DFT results

With r²SCAN+rVV10, we obtain for HPOF2 [Pnma] a net moment of 0.00 μB/atom.
Calculations on Rb2ThBr6 [P21/c] with r²SCAN+rVV10 yield a volume of 37.2 Å³/atom.
Calculations on MgAu6Sb [P4/mmm] with r²SCAN+rVV10 yield a shear modulus of 16.7 GPa and a Young's modulus of 48 GPa.
With r2SCAN meta-GGA, we obtain for BaCuZnAs2 [I-4m2] a net moment of 0.00 μB/atom.
Calculations on VIrAs [Pnma] with r²SCAN linear response yield a magnon bandwidth by linear response of 229 meV, a Curie-Weiss temperature by linear response of -865 K and a magnon speed by linear response of 71.7 km/s.
With r2SCAN meta-GGA, we obtain for Li4CrMn2P3 [P21/m] an energy of formation of -0.68 eV/atom.
With DFT (PBE), we obtain for K3As7 [R3m] a volume of 36.0 Å³/atom.
Calculations on holmium tritelluride [Cmcm] with vdW-DF3-opt2 yield an energy of formation of -0.93 eV/atom.
With r²SCAN+rVV10, we obtain for CsMnScTe3 [Cmcm] an energy of formation of -1.22 eV/atom.
Calculations on Ni6Be3Si2 [R-3m] (element: H) with r2SCAN meta-GGA yield a mean binding energy of H in the voids of -0.53 eV per atom, a swelling on filling with H of 5.0 % and a H atoms taken up per formula unit of 1.5.
With r2SCAN meta-GGA, we obtain for Cu2ZrCl6 [R-3] a volume of 23.7 Å³/atom.
Calculations on NaMnVO4 [Cmcm] with DFT (PBE) yield a volume of 12.7 Å³/atom. In experiments on NaMnVO4 (Pnma), the volume is 12.49 Å³/atom (293 K, diffraction).
Calculations on Ti8Ni9Si2 [P-6m2] with r2SCAN meta-GGA yield an energy of formation of -0.53 eV/atom.
Calculations on rubidium nickel trifluoride [P63/mmc] with r²SCAN+U yield a net moment of 0.00 μB/atom. In the lab, RbNiF3 (6H hexagonal perovskite, P63/mmc) shows a saturation moment per atom of 0.152 μB (4.2 K).
Calculations on LiBrO3 [Pnma] with HSE06 hybrid DFT yield a calculated least direct gap of 6.07 eV.
Calculations on Ba2Bi3F13 [P1] with DFT (PBE) yield a volume of 16.8 Å³/atom.